Calculated properties

[GFN1-xTB (tight binding)] aluminum gallium nitride AlGa5N6 in P-6m2, No. 187 (remark: doubtful: it relaxed to a cell whose proportions differ from the given one's by over 8%): lowest optical phonon frequency at Γ (imaginary shown as negative) = -46.89 cm⁻¹
[PBE] scandium indium gallium oxide ScIn2GaO6 in R3, No. 146, -2% uniaxial strain along [1-100] (remark: doubtful): reciprocal of the direction-averaged inverse hole effective mass = 1.835 m_e
[optB88-vdW] hexagonal YAlO3 in P6_3/mmc, No. 194: average volume per atom = 12 Å^3/atom; vs measured: volume 12.34 Å³/atom (diffraction)
[r2SCAN] cesium cadmium cobalt fluoride Cs4CdCo3F12 in C2, No. 5: largest atomic spin magnetic moment = 2.760 Bohr magnetons
[PBE] Si5C3 in P-43m, No. 215, -1.5% biaxial strain in the (001) plane (remark: without LO-TO splitting): highest Γ-point phonon frequency = 690 cm⁻¹
[LAK] Ti2VS2Se4 in P3m1, No. 156: total magnetic moment per atom = 0.1 μB per atom
[PBE] ScFe5Sn2C2 in I4/mmm (remark: not the ground state): ΔHf = 0.0 eV per atom
[PBE] Mg10RhNi3 intermetallic in P6_3/mmc, No. 194: largest atomic spin magnetic moment = 0.000 Bohr magnetons
[r2SCAN] NaLiMn2F7 in Imm2: largest atomic spin magnetic moment = 4.430 Bohr magnetons
[PBE] Tm2SmNi4Ga4 in Immm (remark: 4f levels left out): calculated band gap on the k-point mesh, which may exceed the true gap (0 if below 0.1 eV) = 0.00 eV
[r2SCAN] hexagonal close-packed Ru, +2.25% biaxial strain in the (10-10) plane, other dimensions held: D(E) averaged from about 0.2 eV below to about 0.2 eV above EF = 0.848 states/eV per atom, ⟨vF⟩ = 6.298 10⁵ m/s, E_strained − E_unstrained = 32.86 meV atom⁻¹, avg. in-plane stress (+ = tension) = 16.53 GPa
[PBE] wurtzite GaN in P6_3mc, No. 186, -1.5% biaxial strain in the (0001) plane: static dielectric constant ε0 = 10; vs measured: unstrained GaN (wurtzite, P63mc): static permittivity 8.9
[PBEsol] cesium zinc chloride Cs3ZnCl5 in I4/mcm, No. 140, -1.5% uniaxial strain along [110]: average volume per atom = 33 Å^3/atom; vs measured: unstrained Cs3ZnCl5 (I4/mcm): volume 34.39 Å³/atom (292 K, diffraction)
[SevenNet-0 (machine-learned potential)] sodium indium oxide NaInO2 in R-3m, No. 166, +1.6% biaxial strain in the (0001) plane: E_strained − E_unstrained = 5.065 meV atom⁻¹, avg. in-plane stress (+ = tension) = 3.845 GPa
[HSE06@PBE] wurtzite AlN, -2.4% uniaxial strain along [11-20], other dimensions held: calculated bandgap = 5.8 eV; vs measured: unstrained AlN (wurtzite, P63mc): band gap 6.2 eV (298 K)
[PET-OMAD-S (machine-learned potential)] IrPt2 in Immm, +1% biaxial strain in the (001) plane: average volume per atom = 15 Å^3/atom
[PBEsol] sodium strontium tantalum telluride Na2SrTa2Te7 in I4/mmm, No. 139: average volume per atom = 34 Å^3/atom
[LDA] lead magnesium selenide PbMg4Se5 in Imm2, No. 44: mass per unit volume = 4.236 g/cm³, average nearest-neighbor distance ⟨dNN⟩ = 2.577 angstrom, unit cell dimension a = 4.203 angstrom, lattice parameter b = 21.92 angstrom, cell parameter along the c axis = 5.950 angstrom, average nearest-neighbor distance at the 4-coordinate Mg site = 2.552 angstrom
[PBEsol] Mg2GeO2Se2 in Cm, No. 8: reciprocal of the direction-averaged inverse hole effective mass = 1.180 m_e
[PET-MAD-S 1.6 (machine-learned potential)] AlBN2 in P3m1, No. 156, -1% biaxial strain in the (0001) plane: E_strained − E_unstrained = 3.102 meV atom⁻¹, avg. in-plane stress (+ = tension) = -6.180 GPa
[PET-MAD-S 1.6+D3(BJ) (machine-learned potential)] NaCl-type LiH, +2% uniaxial strain along [111]: average volume per atom = 8 Å^3/atom; vs measured: unstrained LiH (Fm-3m): volume 8.45 Å³/atom (diffraction)
[MACE-MPA-0 (machine-learned potential)] In2CS in P3m1: average volume per atom = 21 Å^3/atom
[r2SCAN] CsCl-type FeAl: D(E) averaged from about 0.2 eV below to about 0.2 eV above EF = 1.031 states/eV per atom, ⟨vF⟩ = 3.193 10⁵ m/s, spin polarization near the Fermi level = -81.64 %, largest atomic spin magnetic moment = 0.866 Bohr magnetons; vs measured: ordered moment 0 μB (for Fe)
[r2SCAN] MgAl2H8, sheet: ionisation energy = 8.2 eV